| Crystal | Symmetry | System | expt. | Functional | Remark | V/N [Å³ per atom] |
|---|---|---|---|---|---|---|
| 2H-barium manganese trioxide | P6₃/mmc, no. 194 | - | volume 13.54 Å³/atom (diffraction) | PBEsol | - | 13 |
| cubic Li-Pd-Ga compound Li₂PdGa | F-43m, no. 216 | - | - | PBEsol | - | 14 |
| monoclinic SnGe₁₃ (tin germanide) | Cm, no. 8 | (010) biaxial strain, ε = -3% | - | LDA | - | 22 |
| monoclinic Co₂Pt₅NiSi₈ (cobalt platinum nickel silicide) | Cm, no. 8 | under uniaxial strain of +2% in the [100] direction | - | r2SCAN | - | 14 |
| trigonal Cr₃PtSeTe₃ | P3m1, no. 156 | - | - | PBEsol | - | 20 |
| PbCdSSe | P4/mmm | - | - | PBEsol | - | 24 |
| Pt4SiGe3 | Pm | +2% biaxial strain in the (001) plane | - | PBEsol | - | 16 |
| monoclinic K₂CoMnF₈ (potassium cobalt manganese fluoride) | P2₁/c, no. 14 | - | - | PBE+U | - | 15 |
| orthorhombic Cd₄ZnTe₅ (cadmium zinc telluride) | Imm2, no. 44 | (001) biaxial strain, ε = -1% | - | vdW-DF-C09 | - | 33 |
| monoclinic LiCrF₅ (lithium chromium fluoride) | P2₁/c, no. 14 | - | - | PBE+U | - | 14 |
| rhombohedral lead(II) titanate | R3m, no. 160 | - | PbTiO3 (P4mm): volume 12.68 Å³/atom (298 K, diffraction) | MACE-MPA-0 (machine-learned potential) | - | 13 |
| monoclinic YSc₂In₂N₅ (yttrium scandium indium nitride) | Cm, no. 8 | - | - | SevenNet-l3i5 (machine-learned potential) | - | 13 |
| CdZnO2 | R3m | +1% biaxial strain in the (0001) plane | - | PBE+D3(BJ) | - | 14 |
| tetragonal InAgO (indium silver oxide) | P4/mmm, no. 123 | - | - | SevenNet-0 (machine-learned potential) | doubtful: it relaxed to a cell whose proportions differ from the given one's by over 8% | 17 |
| In4Se3S | P3m1 | - | - | r²SCAN+D3(BJ) | - | 28 |
| orthorhombic InAlAsBi | Pmm2, no. 25 | (100) biaxial strain, ε = -1% | - | RPBE | - | 32 |